Simulation summary

Task: estimate the r2SCAN+D4 result for SbSeOF₇ [No. 1].
Answer: atomic volume 14.9 Å³ per atom

Task: estimate the DFT-PBE result for FeAl3 [P42/mnm].
Answer: net magnetization 0.00 μB/atom

Q: What does DFT (r2SCAN) give for Ti₃Ca₂O₈ [No. 12]?
A: The net magnetization is 0.00 μB/atom.

Task: estimate the DFT-PBE result for USeS [Pnma].
Answer: maximum atomic magnetic moment μ_max 1.88 μ_B, magnetization 0.36 T, magnitude of the spin polarization at the Fermi level 100 % and energetic preference for ferromagnetism over the lowest-lying alternative ordering 34 meV per magnetic atom
Measurements on it find a net moment of 0.363 μB/atom (at 2 K, by SQUID magnetometry, on a single crystal).

Q: What does DFT-PBE give for SnMnCs₂S₄ [No. 82]?
A: The enthalpy of formation is -0.86 eV per atom.

Q: What does DFT (r2SCAN) give for Ga₄MnW [No. 181]?
A: The net magnetization is 0.51 μB/atom.

Q: What does r2SCAN+rVV10 give for CsTlO2 [P41212]?
A: The crystallographic density D_x is 7.30 g/cm³, the ΔE vs. competing phases is 8 meV atom⁻¹ and the cohesive energy is 3.34 eV per atom.

Task: estimate the r2SCAN+rVV10 result for In₃YCl₆ [No. 148].
Answer: crystallographic density D_x 3.37 g/cm³, ΔE vs. competing phases 61 meV atom⁻¹ and cohesive energy 3.66 eV per atom

Q: What does DFT (r2SCAN) give for Hg₂AuI [No. 191]?
A: The enthalpy of formation is -0.04 eV per atom.

Task: estimate the DFT-PBE result for cubic double perovskite barium magnesium rhenium oxide.
Answer: net magnetization 0.10 μB/atom
Experiment gives Ba2MgReO6 (Fm-3m) a saturation moment per atom of 0.0307 μB (2 K, magnetometry at 7 T along the easy [110] axis).

Task: estimate the r2SCAN+rVV10 result for PbTlKO₂ [No. 12].
Answer: net magnetization 0.00 μB/atom

Q: What does hybrid DFT (HSE06) give for AgInZr2S6 [P-31m]?
A: The enthalpy of formation is -1.19 eV per atom.

Task: estimate the DFT-PBE result for α-ferric orthophosphate [No. 152].
Answer: crystallographic density D_x 2.77 g/cm³ and cohesive energy 5.31 eV per atom
When it is measured, the density is 3.05 g/cm³ (α, 298 K, average of five determinations, crystal structure).

Task: estimate the hybrid DFT (HSE06) result for BaS·2H₂O [No. 99].
Answer: calculated bandgap energy 4.78 eV

Task: estimate the DFT (r2SCAN) result for CrLaC₂ [No. 38].
Answer: ΔE vs. competing phases 85 meV atom⁻¹ and density of states at the Fermi energy 0.34 per eV per atom

Task: estimate the hybrid DFT (HSE06) result for WPaRb₂O₆ [No. 225].
Answer: net magnetization 0.00 μB/atom

Task: estimate the hybrid DFT (HSE06) result for BiCs₄H [No. 36].
Answer: calculated bandgap energy 1.09 eV

Q: What does hybrid DFT (HSE06) give for Ba₃Tl₂O₅Br₂ [No. 139]?
A: The atomic volume is 21.1 Å³ per atom.

Q: What does DFT (r2SCAN) give for CrLiRbO₄ [No. 159]?
A: The enthalpy of formation is -2.16 eV per atom.

Task: estimate the r2SCAN+D4 result for (C₂H₄O)₂(Cl₂) [No. 2].
Answer: crystallographic density D_x 1.39 g/cm³ and ΔE vs. competing phases 314 meV atom⁻¹

Task: estimate the DFT (r2SCAN) result for SnEu₃N [No. 221].
Answer: atomic volume 25.4 Å³ per atom

Q: What does DFT-PBE give for TiMnNaI₇ [No. 186]?
A: The calculated bandgap energy is 0.72 eV.

Q: What does r2SCAN+U give for Fe₂CuLu₄O₁₂ [No. 5]?
A: The atomic volume is 11.4 Å³ per atom.

Q: What does hybrid DFT (HSE06) give for SiHS [No. 43]?
A: The calculated bandgap energy is 4.43 eV.

Task: estimate the r2SCAN+rVV10 result for Eu₃Ge₅ [No. 189].
Answer: rigidity modulus 41 GPa and Young's modulus 97 GPa

Task: estimate the DFT (r2SCAN) result for NaLaVO4 [P4/nmm].
Answer: atomic volume 12.8 Å³ per atom

Task: estimate the DFT (r2SCAN) result for TlTi₃H₃ [No. 223].
Answer: calculated bandgap energy 0.00 eV

Task: estimate the r2SCAN+D4 result for mercury(II) telluride [No. 62].
Answer: atomic volume 33.5 Å³ per atom
As measured, HgTe (F-43m) has a volume of 33.50 Å³/atom (diffraction).

Q: What does hybrid DFT (HSE06) give for CrLa₂N₄ [No. 11]?
A: The calculated bandgap energy is 2.70 eV.

Q: What does DFT (r2SCAN) give for YFe3CoB [P6/mmm]?
A: The calculated bandgap energy is 0.00 eV.

Task: estimate the DFT-PBE result for Hf₂ScB₂O [No. 65].
Answer: crystallographic density D_x 9.65 g/cm³, ΔE vs. competing phases 80 meV atom⁻¹, cohesive energy 6.84 eV per atom and density of states at the Fermi energy 0.22 per eV per atom

Q: What does a learned potential, on a structure that the potential relaxed and DFT didn't give for GaCo₂Li₂Ge [No. 99]?
A: The equilibrium volume V_0 from ML force field relaxation only (no DFT relaxation) is 15.11 Å³ per atom, the ΔE_f with both energy and relaxation from an ML potential instead of DFT is -0.169 eV per atom and the energy relative to competing phases from a machine-learning potential, on a geometry optimized with the potential but not with DFT is 139 meV atom⁻¹.